Simulation summary

We ran PET-OMat-S (machine-learned potential) on Ta2W2Al (I4/mmm) and found that its B0 is 211 GPa. When GaAlAs2 (gallium aluminum arsenide) (P2/m) is calculated with PET-OMAD-S (machine-learned potential), the atomic volume is 23.4 Å³/atom. We ran HISS on TaO (tantalum oxide) (R-3m) (at 4 GPa) and found that its atomic volume is 10.6 Å³/atom. As measured, TaO (Fm-3m) at ambient pressure has a volume of 10.81 Å³/atom (diffraction). We ran SevenNet-l3i5 (machine-learned potential) on Na3TeO3F3 (R3) and found that its ΔHf is -1.97 eV per atom. We ran r²SCAN on Na2ThP2 (P-3m1) (+3% uniaxial strain along [0001]) and found that its ⟨ε⊥⟩ is -0.541 %. When MgLaRh4 (F-43m) is calculated with TM, the ΔHf is -0.38 eV per atom. We ran PET-MAD-S 1.6 (machine-learned potential) on ScZrN (P-6m2) and found that its C44 is 56.03 GPa, its Poisson's ratio from the Hill-averaged bulk and shear moduli is 0.228, its polycrystalline longitudinal sound velocity is 6.597 km s⁻¹, its transverse elastic wave velocity in the polycrystal is 3.918 km s⁻¹ and its Debye temperature from elastic constants is 514.7 K. When AcScTeO6 (P312) (+2% uniaxial deformation along [0001]) is calculated with revTPSS, the atomic volume is 15.0 Å³/atom. When VNb2W3 (P4/mmm) is calculated with TPSS, the atomic volume is 16.0 Å³/atom. When V2B3 (Cmcm) (+3% uniaxial strain along [100], other dimensions held) is calculated with PBEsol, the electronic DOS in a window of about ±0.2 eV centered on the Fermi energy is 0.412 states/eV per atom, the E_strained − E_unstrained is 11.27 meV atom⁻¹ and the uniaxial stress (+ tensile, − compressive) is 14.25 GPa. When K2PdS2 (potassium palladium sulfide) (Immm) is calculated with HSE06, the atomic volume is 24.4 Å³/atom. We ran rSCAN on Sn3Ge5 (tin germanide) (P-4m2) (under biaxial strain of -1.5% in the (110) plane) and found that its electronic DOS in a window of about ±0.2 eV centered on the Fermi energy is 0.028 states/eV per atom.